Crystal	Space group	System	expt.	Theory	Remark	Heat of formation [eV/atom]
MgCdZnO3	Cmc21	-	-	GGA-PBEsol	-	-1.7
potassium arsenide	P63/mmc	-	formation enthalpy = -190 kJ/mol, or -0.48 eV/atom (298 K, thermochemical tables)	GGA-PBEsol	-	-0.3
zinc thioaluminate	I-4	-	-	GGA-PBEsol	-	-1.0
In3Sn	C2/m	-	-	GGA-PBE	doubtful: it includes the strain energy of another functional's geometry	0.0
TaW2Si6	C222	-	-	optB88-vdW	doubtful: it includes the strain energy of another functional's geometry	-0.2
Pb5SnS3Se3	Cm	-	-	GGA-PBE	-	-0.5
TaWTiN3	P-62m	-	-	GGA-PBE	doubtful: it includes the strain energy of another functional's geometry	-1.2
Y2ScAlO6	P4/mmm	-	-	GGA-PBE	doubtful: it includes the strain energy of another functional's geometry	-3.1
Sc2InBN4	Cmmm	-	-	DFT-LDA	-	-0.8
L12 Pt3In	Pm-3m	-	-	SevenNet-l3i5 (machine-learned potential)	-	-0.4
Au2P	Fd-3m	-	-	GGA-PBEsol	-	0.6
SnC9Si6	P3m1	-	-	GGA-PBE	-	0.5
WReSe4	P-6m2	-	-	PBE+D3(BJ)	-	-0.3
MnP-type PtGe	Pnma	-	formation enthalpy = -91 kJ/mol (by direct synthesis calorimetry)	MACE-MPA-0 (machine-learned potential)	-	-0.5
Bi2RuAlO6	P4/mmm	-	-	GGA-PBEsol	-	-1.4
ordered Sn0.25Si0.75O2	C2/m	ordered variant in Cm	-	r²SCAN+D3(BJ)	doubtful: it includes the strain energy of another functional's geometry	-2.6